First-principles data

Formula, Space group, System, Theory, Result, experiment
Al, -, -, r2SCAN, room-temperature resistivity 2.1 uOhm cm, "resistivity 2.65 μΩ cm (fcc, 300 K)"
RuCuAl2, "P4/mmm, No. 123", -, PBE, "density of states within about 0.2 eV of the Fermi energy 0.305 states/eV per atom; average Fermi velocity 6.531 10⁵ m/s; direction-averaged Drude plasma frequency 5.483 eV; unscreened plasma energy in the basal plane 5.746 eV; ħω_p,c 4.915 eV; ρ × λ (directional average) 12.38 10⁻¹⁶ Ω m²", -
body-centered cubic V, -, -0.5% biaxial strain in the (001) plane, r2SCAN, "density of states within about 0.2 eV of the Fermi energy 1.654 states/eV per atom; average Fermi velocity 4.152 10⁵ m/s; direction-averaged Drude plasma frequency 8.247 eV; unscreened plasma energy in the basal plane 8.273 eV; ħω_p,c 8.194 eV; ρ × λ (directional average) 3.506 10⁻¹⁶ Ω m²", "unstrained V (Im-3m): plasma energy 4.9 eV (295 K, Drude fit), plasma energy 5.29 eV (from infrared Drude fit, optical)"
ordered InP0.5As0.5, "R-3m, No. 166", -, PBE, atomic volume 22.9 Å^3/atom, -
AgCuSn2, P-3m1, -, PBEsol, ΔE_f -0.04 eV/atom, -
rock-salt NbC, -, at 3 GPa, MEAM (force field), atomic volume 11.8 Å^3/atom, NbC (Fm-3m) at ambient pressure: volume 11.16 Å³/atom (diffraction)
NaAsCO, "R3m, No. 160", -, PBE0@PBE, calculated band gap 4.30 eV, -
IrRhCu2, "P3m1, No. 156", -, PET-OMat-S (machine-learned potential), K_0 201 GPa, -